{"formula": "C14H14Cl2N2OZn", "sg": "P-1", "xc": "rVV10", "volume [Å³/atom]": 10.6, "lab value": "volume 11.29 Å³/atom (293 K, diffraction)"}